DFT results

1. Sr4Ni2Cr2O11 (space group C2/m, No. 12): r2SCAN meta-GGA formation enthalpy -2.4 eV per atom
2. RbTlF3 (space group Fm-3m, No. 225): r2SCAN meta-GGA formation enthalpy -2.4 eV per atom
3. Lu3O4I (space group Cmcm, No. 63): DD-RSH-CAM with spin-orbit coupling computed electronic band gap 6.2 eV
4. Mn2F5 (space group Cmmm, No. 65): r2SCAN+U (remark: the magnetic order is undecided) net spin moment 0.0 Bohr magnetons per atom
5. Lu2CoMoO6 (space group P21/m, No. 11): r2SCAN+U volume 12 Å^3/atom
6. SrCaTb3Si3 (space group P-31m, No. 162): r2SCAN meta-GGA (remark: 4f moments left out) net spin moment 0.1 Bohr magnetons per atom
7. CuCo(CO3)2 (space group P21/c): a study of an altermagnet's splitting in HSE06 (with r2SCAN's k-mesh correction) (remark: from a coarse k-mesh) average altermagnetic spin splitting (HSE06) 0.029 eV
8. CsHgCl2F (space group I4/mcm): r2SCAN+rVV10 ρ 5.35 g/cm^3, energy relative to the most stable decomposition products 30 meV per atom, energy of cohesion 2.73 eV per atom
9. Lu4Al2O9 (space group P21/c): HSE06 hybrid DFT formation enthalpy -3.5 eV per atom
10. Ti2Co2Pt (space group Cmcm, No. 63): r2SCAN meta-GGA formation enthalpy -0.5 eV per atom
11. BaSrZr2O6 (space group Cmcm, No. 63): r2SCAN meta-GGA volume 14 Å^3/atom
12. Sc3In3Sn4 (space group Cmmm, No. 65): r2SCAN meta-GGA net spin moment 0.0 Bohr magnetons per atom
13. TiVAl5Si (space group P4/mmm, No. 123): r2SCAN meta-GGA shear elastic modulus 99 GPa, modulus of elasticity in tension 236 GPa
14. LiZnVF7 (space group P-1, No. 2): r2SCAN+U (remark: the magnetic order is undecided) maximum atomic magnetic moment μ_max 0.78 μ_B, net magnetization 0.10 T, ferromagnetic stabilization energy relative to the lowest competing magnetic order 0.0 meV per magnetic atom
15. BeF2 (space group I-4): DFT (PBE) ρ 1.30 g/cm^3, energy relative to the most stable decomposition products 41 meV per atom, energy of cohesion 5.23 eV per atom; vs observed: BeF2 (amorphous): density = 1.986 g/cm³ (298 K); BeF2 (phase not stated): cohesive energy = 359.4 kcal/mol (experimental atomization energy per formula unit)
16. BaGe2S5 (space group Cm, No. 8): a learned potential, on a structure that the potential relaxed and DFT didn't volume after relaxation with a machine-learning interatomic potential instead of DFT 23.78 Å^3/atom, E_f (MLIP energy and geometry, not DFT-relaxed) -1.000 eV per atom, ML-potential decomposition energy (negative if stable, structure relaxed by the potential and not by DFT) 33 meV per atom; vs observed: BaGe2S5 (Fd-3m): volume = 25.84 Å³/atom (diffraction)
17. Zn2WPN5 (space group Cc): r2SCAN meta-GGA ρ 5.78 g/cm^3, energy relative to the most stable decomposition products 91 meV per atom, energy of cohesion 4.68 eV per atom
18. PrLuO3 perovskite: r2SCAN meta-GGA (remark: 4f moments left out) net spin moment 0.0 Bohr magnetons per atom
19. LuCuS2 (space group Pnma, No. 62): r2SCAN meta-GGA ρ 6.38 g/cm^3, energy relative to the most stable decomposition products -16 meV per atom, energy of cohesion 5.09 eV per atom
20. Li2CaNi9 (space group R-3m): r2SCAN meta-GGA ρ 6.29 g/cm^3, energy of cohesion 3.94 eV per atom, DOS(E_F) 0.757 per eV per atom
21. NaSbS2 (space group Fdd2): HSE06+D3 formation enthalpy -0.8 eV per atom
22. ScAl (space group P4/mmm): r2SCAN meta-GGA ρ 3.09 g/cm^3, energy relative to the most stable decomposition products 6 meV per atom, energy of cohesion 4.28 eV per atom, DOS(E_F) 0.53 per eV per atom
23. La7Ni2B4C7 (space group I4/mmm): r2SCAN meta-GGA net spin moment 0.0 Bohr magnetons per atom
24. FeCoB (space group Fmmm, No. 69): DFT (PBE) ρ 7.86 g/cm^3, energy relative to the most stable decomposition products 13 meV per atom, energy of cohesion 5.68 eV per atom, DOS(E_F) 0.72 per eV per atom